crystal; symmetry; functional; result; experiment
SnSrCs2I6; P4/mmm; r²SCAN+rVV10; formation energy -1.44 eV per atom; -
VMn2F6; P42/mnm; r²SCAN; magnetic moment 0.00 μB per atom; -
SnAlCuS4; Cmcm; r²SCAN; "shear modulus 36 GPa; Young's modulus 94 GPa"; -
SrWO4; I41/amd; HSE; formation energy -2.66 eV per atom; SrWO4 (I41/a): formation enthalpy = -398.3 kcal/mol (298 K)
Zr3CuS6; P1; r²SCAN; volume 21.1 Å³ per atom; -
Fe2USi2; I4/mmm; r²SCAN; "shear modulus 36.7 GPa; Young's modulus 100 GPa"; -
NiNa3O3; P-3m1; r²SCAN; "largest atomic moment 1.66 μB; magnetisation 0.00 T; lead of parallel spins over the best other order -308 meV per magnetic atom"; -
Ta3As2Te2; R3m; r²SCAN; magnetic moment 0.00 μB per atom; -
PdBr2; Pnnm; r²SCAN+rVV10; magnetic moment 0.00 μB per atom; -
PbCa2; Pnma; r²SCAN; "density 4.88 g/cm³; energy above competing phases -98 meV/atom; cohesive energy 3.05 eV/atom"; -
MnPt2N; I4/mmm; GGA-PBE; volume 12.6 Å³ per atom; -
SnSrRb2Te4; I-42m; r²SCAN+rVV10; volume 38.2 Å³ per atom; -
CdYCsS3; R3m; r²SCAN; magnetic moment 0.00 μB per atom; -
NaMnBr3; R3c; r²SCAN+U+rVV10; magnetic moment 0.00 μB per atom; -
Si2H6S; P42nm; r²SCAN+rVV10; magnetic moment 0.00 μB per atom; -
EuSrH4; P21/m; r²SCAN+rVV10; "density 4.86 g/cm³; energy above competing phases 6 meV/atom; cohesive energy 2.97 eV/atom"; -
GaCuBr4; P-42c; HSE; formation energy -0.84 eV per atom; -
YMn6Sn4Ge2; P6/mmm; r²SCAN; calculated band gap 0.00 eV; -
WCaBa2O6; Fm-3m; HSE; calculated least direct gap 4.32 eV; WCaBa2O6 (I4/m): band gap = 3.6 eV (powder, diffuse reflectance)
V2H; P-3m1; r²SCAN; magnetic moment 0.00 μB per atom; -
HgIrY2; Fm-3m; GGA-PBE; volume 22.7 Å³ per atom; -
Bi2CoFeO6; Pmc21; r²SCAN+U; magnetic moment 0.10 μB per atom; -
Y2SnTe3; P-4m2; HSEsol; formation energy -1.34 eV per atom; -
BiCs4SbCl12; R3m; HSE; calculated band gap 0.68 eV; -